compound, space group, system, functional, remark, result, lab value
CrB-type YGe, -, -, r2SCAN, -, polycrystalline transverse sound velocity 3.140 km s⁻¹; ΘD (elastic) 365.0 K, -
NbTaS2Se2, C2/m, -, PBEsol+DMFT, -, largest lasting magnetic moment of any d shell in the paramagnetic regime 0.161 μ_B; highest instantaneous on-site magnetic moment of the d electrons 1.703 μ_B; quasiparticle mass enhancement 1.072, -
Cu₃Ga₂Sb, P4/mmm, -, PBEsol, -, volume 15.4 A^3/atom, -
LaPtPdAl2, P4/nmm, -, PET-OMat-S (machine-learned potential), -, minimum optical phonon frequency ω_min at the Γ point (imaginary modes negative) 57.38 1/cm, -
ordered Na₀.₅Li₀.₅RuO₃, C2, -, r2SCAN, -, cell parameter a 5.038 Å; lattice parameter b 8.573 Å; cell length c 5.256 Å; density 4.929 g/cm^3; mean nearest-neighbour distance 1.975 Å; lattice angle β of the conventional cell 103.2 °, -
CoPdSi, P4/nmm, -, SevenNet-0 (machine-learned potential), -, c44 32.55 GPa; Voigt-Reuss-Hill Poisson ratio ν_VRH 0.397; vL (polycrystal) 5.333 km s⁻¹; polycrystalline transverse sound velocity 2.204 km s⁻¹; ΘD (elastic) 317.1 K, -
BeCd₃S₄, I4̄2m, "+2% [110] uniaxial strain, lateral dimensions fixed", AM05, -, calculated energy band gap 1.57 eV, -
lithium nitride, P6/mmm, under biaxial strain of -1% in the (0001) plane, LDA, -, volume 10.6 A^3/atom, unstrained Li3N (P6/mmm): volume 11.36 Å³/atom (diffraction)
Pt5Cu2Al7, Cmmm, -2.4% biaxial strain in the (001) plane, SOGGA, doubtful, strain energy per atom 9.259 meV per atom, -
BaCdO₂, P4/nmm, -, PET-OMat-S (machine-learned potential), -, minimum optical phonon frequency ω_min at the Γ point (imaginary modes negative) -57.11 1/cm, -
PtZn₇Ag, Fmm2, -, PBEsol, -, volume 14.2 A^3/atom, -
HgMn3Se3Te, P3m1, -, PET-OMat-S (machine-learned potential), not the ground state; without LO-TO splitting, highest Γ-point phonon frequency 203 1/cm, -
CIN, R3m, 1 GPa, MN15-L, -, hole conductivity effective mass (directional harmonic mean) 2.032 m_0, -
LaRuPb, P4/nmm, -, optB88-vdW, doubtful: it includes the strain energy of another functional's geometry, E_form -0.26 eV per atom, -
LiHg2TlTe4, Ama2, -, PET-OMAD-S (machine-learned potential), -, Voigt–Reuss–Hill shear modulus 10.29 GPa; isotropic Young's modulus in the Voigt–Reuss–Hill (VRH) scheme 27.74 GPa; highest Γ-point phonon frequency of the simulation cell 379.7 1/cm; energy relative to the I4̄2m ordering -0.342 meV per atom; Voigt-Reuss-Hill Poisson ratio ν_VRH 0.347; vL (polycrystal) 2.527 km s⁻¹, -
CaMn₂Sb₂, P3̄m1, under biaxial strain of +2% in the (0001) plane, PBEsol, not the ground state, density of states N(E) averaged over approximately EF ± 0.2 eV 1.140 states/eV per atom; spin polarization ratio near the Fermi energy -41.82 %; maximum site-projected spin moment 3.019 μ_B; strain energy per atom 3.675 meV per atom; direction-averaged in-plane stress σip (positive for tension) 1.150 GPa, "unstrained CaMn2Sb2 (P-3m1): ordered moment 3.46 μB (for Mn, neutron diffraction)"
K₄NiPdS₄, C2/m, -, GW (G0W0 from r2SCAN), -, calculated energy band gap 2.04 eV, -
Na3Ag3As2, R-3m, on the lattice of Na3Ag3Sb2, rev-vdW-DF2, -, calculated lowest direct bandgap 0.544 eV, -
cinnabar-type HgSe, P3221, +3.6% shear strain between [11-20] and [1-100], rev-vdW-DF2, -, hole conductivity effective mass (directional harmonic mean) 0.772 m_0; median photon energy hν for optical transitions 2.923 eV; strain energy per atom 1.608 meV per atom; shearing stress (τ) 0.539 GPa, "unstrained HgSe (zinc blende, F-43m): hole mass 0.78 m_e"
Sc₃ZrPt₂, P4/mmm, -, PBEsol, -, c33 130.9 GPa; c44 60.12 GPa; Voigt-Reuss-Hill Poisson ratio ν_VRH 0.313; vL (polycrystal) 4.381 km s⁻¹; polycrystalline transverse sound velocity 2.285 km s⁻¹; ΘD (elastic) 285.5 K, -
SnGe3Se4, Pmmm, -, HSE06, doubtful: it includes the strain energy of another functional's geometry, E_form -0.19 eV per atom, -
Fe3Zn, Immm, -, r2SCAN, -, net spin moment 1.96 Bohr magnetons per atom, -
PdAu₆, R3̄m, -, PBEsol, -, density of states N(E) averaged over approximately EF ± 0.2 eV 0.296 states/eV per atom, -
CoMn₇, Fm3̄m, -, TM, not the ground state; doubtful, calculated energy band gap 0.00 eV, -